DFT results

YScCO (space group R-3m) by SevenNet-0 (machine-learned potential) → K0 138 GPa
lanthanum dicarbide (space group C2/m) by r²SCAN → K0 96 GPa; vs measured: LaC2 (tetragonal CaC2-type, I4/mmm): bulk modulus = 76.3 GPa (300 K, synchrotron powder XRD in diamond anvil cell)
TiW3S7Te (space group P3m1) by rVV10 → K0 55 GPa
PbGeS₂ (space group P4/mmm) by r²SCAN → K0 62 GPa
RuNiF₆ (space group R-3) by MACE-MPA-0 (machine-learned potential) → K0 21 GPa
Sc₃Y₂Al₂N₇ (space group R3m) by PET-OMAD-S (machine-learned potential) → K0 195 GPa
ZrSeS₄ (space group P2/m) by r2SCAN+D3(BJ) → K0 37 GPa
Ca₂OPo (space group P4/nmm) by r²SCAN → K0 52 GPa
Li₂MgI₄ (space group Cmmm) by PBEsol → K0 18 GPa
CdZn₃S₃Se (space group Cm) by PBEsol → K0 69 GPa
Re₃TiS₄Te₄ (space group R3m) by MACE-MPA-0 (machine-learned potential) → K0 67 GPa
Sc₄Co₂NiZn (space group R-3m) by HSE06 → K0 112 GPa